DFT results

1. TiSiC2 (P-6m2): rev-vdW-DF2 volume per atom 11.4 Å³/atom
2. K4ZnP2 (R-3m), +1.5% shear strain between [0001] and [1-100]: DFT (r2SCAN) ΔE vs. the undeformed cell 0.117 meV per atom, τ_shear 0.076 GPa
3. In4Se3S, nanosheet: DFT (PBE) (remark: doubtful) directionally averaged hole effective mass (harmonic mean) 2.851 m₀
4. Sn3SSeTe (P3m1): DFT (PBEsol) theoretical density 6.127 g cm⁻³, nearest-neighbor distance averaged over all atoms 2.959 Å, a-axis lattice constant 4.248 Å, lattice constant c 10.31 Å, mean first-shell distance ⟨R⟩ for the Sn site 2.975 Å
5. NaNbO3 (R3m), +2.25% shear strain between [1-100] and [11-20]: HSE06@PBE calculated lowest direct bandgap 4.934 eV; vs lab value: unstrained NaNbO3 (Pbcm): smallest direct gap = 4.45 eV (295 K, spectroscopic ellipsometry)
6. Fe9Co5Ni2 (P4/mmm), -1.2% uniaxial strain along [100]: MEAM (force field) volume per atom 11.6 Å³/atom
7. AgCuS (Cmcm), (001) plane strained biaxially by +3%, remaining dimensions unchanged: DFT (PBE) min. optical phonon freq. at Γ (imag. as negative) 41.81 cm^-1
8. GeSiO4 (P-421m): DFT (PBE) calculated lowest direct bandgap 3.047 eV
9. SiGe5N8 (Pm), (001) in-plane biaxial strain of +1%: HSE06@PBE calculated VBM–CBM gap 3.44 eV
10. LiRu6P4 (P-6m2): DFT-LDA density of states within about 0.4 eV of the Fermi energy 0.574 states/eV per atom
11. Pt2GaAl2 (P3m1): DFT (PBE) density of states within about 0.2 eV of the Fermi energy 0.175 states/eV per atom
12. cubic CaMnO3, P = 7.5 GPa: DFT (r2SCAN) a-axis lattice constant 3.685 Å, theoretical density 4.745 g cm⁻³, nearest-neighbor distance averaged over all atoms 1.995 Å, shortest Mn–neighbor distance in the first coordination shell 1.843 Å, maximum distance from Mn to its first-shell neighbors 1.843 Å, ΔV/V_0 -3.355 %
13. InGaPAs (R3m): MS2 (remark: doubtful: it includes the strain energy of another functional's geometry) heat of formation -0.23 eV per atom
14. Mg6S5Se (P3m1), +2% biaxial strain in the (10-10) plane, other dimensions held: PBE0@PBE calculated VBM–CBM gap 4.19 eV
15. Fe2Pt3Pd3 (P4mm): DFT (PBE) (remark: doubtful: it includes the strain energy of another functional's geometry) heat of formation -0.14 eV per atom
16. YFeCo3B (P6/mmm): DFT (PBE) heat of formation -0.33 eV per atom
17. PbZn4S5 (I-4m2), cell parameters taken from CdZn4S5: DFT (PBEsol) directionally averaged hole effective mass (harmonic mean) 0.372 m₀
18. Sr6SnPbO2 (P4/mmm), P4/mmm site ordering, fraction of unlike pairs = 33%: optB88-vdW (remark: doubtful: it includes the strain energy of another functional's geometry) energy per atom referenced to the Fm-3m atomic arrangement -0.267 meV per atom
19. AsSe (Fm-3m): MACE-MPA-0 (machine-learned potential) volume per atom 22.0 Å³/atom; vs lab value: AsSe (P21/c): volume = 26.68 Å³/atom (diffraction)
20. sinoite (Si2N2O), (001) plane strained biaxially by +1%, remaining dimensions unchanged: DFT (PBE) CBM effective mass 0.45 m₀
21. Sc4AlN5 (Immm), (001) in-plane biaxial strain of +3%: DFT (r2SCAN) maximum distance from Al to its first-shell neighbors 2.297 Å, out-of-plane strain ε_⊥ for the (001) orientation -1.135 %
22. Cd3HgTe4 (Pm): PBE+D4 calculated VBM–CBM gap 0.35 eV; vs lab value: Cd0.75Hg0.25Te (alloy, F-43m): optical gap = 1.03 eV (film, electrodeposited, annealed at 300 C, optical absorption)
23. Ga2AlPAs2 (Cm), (001) in-plane biaxial strain of +2%: HSE06@PBE calculated VBM–CBM gap 1.79 eV
24. WZrS4 (P-6m2): GFN1-xTB (tight binding) (remark: doubtful: it relaxed to a cell whose proportions differ from the given one's by over 8%; without LO-TO splitting) top zone-centre optical mode 389 cm^-1
25. Si2P2O (Cmc21): SevenNet-0+D3(BJ) (machine-learned potential) heat of formation -0.75 eV per atom
26. GeSb2Te4 (R-3m), (10-10) in-plane biaxial strain of +1%: DFT (PBEsol) (remark: doubtful) density of states within about 0.2 eV of the Fermi energy 0.327 states/eV per atom
27. BaTi2O5 (C2/m), (001) in-plane biaxial strain of +1.5%: SevenNet-0 (machine-learned potential) ΔE vs. the undeformed cell 3.857 meV per atom, half-trace of the in-plane stress tensor (compression negative) 3.113 GPa
28. TiTaSi2 (P-6m2), (010) in-plane biaxial strain of -1.2%: PET-OMAD-S (machine-learned potential) volume per atom 15.0 Å³/atom
29. Co2Al5 (P63/mmc): EAM (force field) (remark: doubtful: it relaxed to a cell whose proportions differ from the given one's by over 8%) volume per atom 15.7 Å³/atom; vs lab value: volume = 13.67 Å³/atom (diffraction)
30. Al2NTe (R-3m): DFT (PBEsol) density of states within about 0.2 eV of the Fermi energy 0.315 states/eV per atom, average Fermi velocity 7.816 10⁵ m/s
31. WPb2 (P6222), (0001) in-plane biaxial strain of -2%: EAM (force field) ΔE vs. the undeformed cell 12.82 meV per atom, half-trace of the in-plane stress tensor (compression negative) -4.107 GPa
32. wurtzite ZnO (P63mc), at 2 GPa: DFT (PBEsol) calculated lowest direct bandgap 0.700 eV; vs lab value: ZnO (P63mc) at ambient pressure: band gap = 3.37 eV (powder, 10 K, photoluminescence)